First-principles data

Q: What does PBE give for orthorhombic YScAl₂N₄ [Pmm2]?
A: The mean electron effective mass is 0.35 m_e.

Task: estimate the PBEsol result for trigonal Si₂CGe [P3m1].
Answer: lowest optical phonon at the zone centre (negative if imaginary) 100.2 cm⁻¹

Task: estimate the revPBE result for tetragonal MnFeCo₆ [P4/mmm].
Answer: net magnetic moment 1.77 μB/atom

Q: What does PBE+D3(BJ) give for trigonal LiTi₃Se₆ [P3̄m1]?
A: The lattice constant a is 3.514 Å, the lattice constant c is 18.11 Å, the density is 5.355 g/cm³, the mean distance to the nearest neighbour is 2.554 Å, the shortest distance from Ti to its first shell of neighbours is 2.531 Å and the longest distance from Ti to its first shell of neighbours is 2.585 Å.

Task: estimate the PBEsol result for hexagonal TaNb₄N₅ [P6̄m2] (+1% axial strain in the [112̄0] direction) (remark: doubtful).
Answer: density of states within about 0.2 eV of the Fermi level 0.100 states/eV per atom

Task: estimate the MACE-MPA-0 (machine-learned potential) result for orthorhombic YMgGe [Cmcm] (remark: without LO-TO splitting).
Answer: highest zone-center phonon frequency 273 cm-1

Task: estimate the r2SCAN result for EuSe [Fm-3m] (remark: doubtful: it includes the strain energy of another functional's geometry).
Answer: formation energy -2.33 eV/atom
In experiments on EuSe (Fm-3m), the formation enthalpy is -392.5 kJ/mol.

Task: estimate the MACE-MPA-0 (machine-learned potential) result for PX-phase lead titanate (-1% axial strain in the [110] direction).
Answer: volume 15.3 Å³/atom
Experimentally, unstrained PbTiO3 (I4/m) has a volume of 14.65 Å³/atom (293 K, diffraction).

Task: estimate the GLLB-SC result for a sheet of GeBiSbTe4 (+0.5% biaxial strain in its plane).
Answer: mean electron effective mass 0.11 m_e

Task: estimate the PBE+D3(BJ) result for monoclinic LaNbS₄ [Cm].
Answer: calculated band gap 0.00 eV

Task: estimate the PBE result for monoclinic Pd₃Co₅Si₈ [Cm].
Answer: density 6.702 g/cm³, mean distance to the nearest neighbour 2.300 Å, lattice constant a 11.93 Å, lattice constant b 6.555 Å, lattice constant c 5.314 Å and β of the conventional cell 90.66 °

Q: What does PBE+U give for monoclinic FeSO₃F [P2₁/c]?
A: The lattice constant a is 4.994 Å, the lattice constant b is 5.334 Å, the lattice constant c is 12.04 Å and the β of the conventional cell is 105.3 °.